{"compound": "rutile VO2", "space_group": "P42/mnm", "system": "spins parallel", "experimental value": "VO2 (P42/mnm): volume = 9.77 Å³/atom (diffraction)", "method": "r2SCAN", "average volume per atom [Å³ per atom]": 9.8}
{"compound": "Y4Ge2SeS", "space_group": "R3m", "method": "SevenNet-0 (machine-learned potential)", "average volume per atom [Å³ per atom]": 24.3}